Calculated properties

According to PBE+D3, half-Heusler HfCoSb has a volume of 18 Å³/atom.

Experimentally, PbTiO3 (P4mm) has a volume of 12.67 Å³/atom (158 K, diffraction). At the B3LYP level, tetragonal perovskite PbTiO3 (remark: it relaxed far from the starting structure) shows a volume of 14 Å³/atom.

According to r2SCANh, tetragonal ScCu2 [I4/mmm] has a volume of 15 Å³/atom.

At the GGA-PBEsol level, half-Heusler GdPdBi shows a volume of 25 Å³/atom.

In experiments on Co3S4 (Fd-3m), the volume is 14.84 Å³/atom (diffraction). At the MACE-MPA-0 (a learned potential that was trained on PBE), at its own relaxed structure and not DFT's level, linnaeite (Co3S4) shows a volume of 14 Å³/atom.

Experiment gives SrZrO3 (Pnma) a volume of 13.79 Å³/atom (diffraction). According to HSE06+D3, orthorhombic perovskite SrZrO3 [Pnma] has a volume of 13 Å³/atom.

According to r²SCAN, hexagonal Hg3AsS4Cl [P6_3mc] has a volume of 25 Å³/atom.

Experimentally, V3Si (Pm-3n) has a volume of 13.30 Å³/atom (diffraction). At the r2SCAN+D4 level, A15 V3Si [Pm-3n] shows a volume of 13 Å³/atom.